Simulation summary

With HSE03, we obtain for a thin film exposing the (110) face of O2Ti (thickness of about 10 Å, with substitution of the outermost O by Se) a largest spin moment on one atom of 0.309 μB. Calculations on a neutral Zr monovacancy in O2Zr in Pnma (24 atoms per supercell) with DFT-PBEsol (remark: doubtful) yield a largest spin moment on one atom of 0.720 μB. Calculations on LiCoPO4 in I-4 with DFT-PBEsol yield a largest spin moment on one atom of 2.546 μB. In the lab, LiCoPO4 (Pnma) shows an ordered moment of 3.54 μB (for Co, at a low temperature, by neutron diffraction, on a single crystal). Calculations on a neutral Ge monovacancy (site 1 of 2) in Ge2HfN8Si2Sn in P1 (28 atoms per supercell) with DFT-r2SCAN (remark: doubtful) yield a largest spin moment on one atom of 0.514 μB. With revTPSS, we obtain for CuLi2O8W2 in P-1 a largest spin moment on one atom of 0.626 μB. Measurements on it find an ordered moment of 0.65 μB (for Cu, 1.5 K, neutron powder diffraction). Calculations on a rutile-type F2Mn(001) slab (6.6-Å-thick slab) with WC (remark: not the ground state) yield a largest spin moment on one atom of 4.474 μB. Calculations on Bi2MnSe2Te2 in R-3m with DFT-HSE06 yield a largest spin moment on one atom of 4.429 μB. Calculations on a two-dimensional (2D) nanosheet of ClINiO8 in R3 (1-layer-thick film) with DFT (LDA) yield a largest spin moment on one atom of 1.528 μB. With DFT-PBEsol, we obtain for an O3-CrKS2(11-20) slab (3.6-Å-thick slab) a largest spin moment on one atom of 2.662 μB. With DFT (LDA), we obtain for L12 FePt3 a largest spin moment on one atom of 3.064 μB. In experiments on it, the ordered moment is 3.3 μB (Cu3Au type, for Fe, 0 K, saturation moment). With PBE0, we obtain for neutral Cu at an interstitial site in NaSbTe2 in R-3m (28 atoms per supercell) a largest spin moment on one atom of 0.040 μB. With DFT-PBEsol, we obtain for LaBi2FeO6 in R3 a largest spin moment on one atom of 3.923 μB.